crystal  space group  system  theory  remark  theoretical minimum direct band gap [eV]  lab value
wurtzite AlP  P63mc  on the lattice of GaP  HSE  -  3.231  unstrained AlP (F-43m): smallest direct gap 3.62 eV
monoclinic Al4Te2SeS  No. 6  -0.5% equibiaxial strain in (100)  TASK  -  2.502  -
monoclinic OsRu3As8  No. 12  in the OsRu3P8 lattice  HSEsol  doubtful: the step to a band edge, which was taken from another method's bands, may not hold here  1.762  -
rhombohedral Zn3InAlO6  No. 160  +2% equibiaxial strain in (0001)  DFT-LDA  -  1.346  -
trigonal CdZn3S4  No. 156  -  GLLB-SC  -  2.831  Cd0.25Zn0.75S (alloy, P63mc): band gap 3.2 eV (film, optical absorption)
tetragonal SrTi2SnO6  No. 123  -  TPSS  -  1.663  -
hexagonal cadmium sulphide  No. 186  -  GLLB-SC  -  2.384  CdS (sphalerite, F-43m): band gap 2.4 eV
KH  Fm-3m  -  GLLB-SC  -  7.729  -
Al4TeSeS2  P3m1  -  HSE06+D3(BJ)  -  1.917  -
hexagonal MgY2S4  No. 187  in the MgY2Se4 lattice  HSE  -  2.972  -
ScPb2NbO6  Pmm2  -  B3LYP  -  3.939  ScPb2NbO6 (alloy, Pm-3m): band gap 3.2 eV (optical absorption edge)
SnC  P3m1  -  HSE03  -  1.461  -
W3MoSe8  Imm2  -  GGA-PBE  -  1.188  -
orthorhombic LaScO3  Pnma  +1.5% uniaxial strain along [100]  HSE  -  5.859  unstrained LaScO3 (Pnma): band gap 6.0 eV (onset of optical conductivity)
trigonal BaAlSiH  No. 156  (10-10) plane strained biaxially by +3%, remaining dimensions unchanged  r²SCAN+D3(BJ)  -  1.278  -
GaAl7As8  P-4m2  +3% biaxial strain in the (001) plane  SCAN  -  1.417  -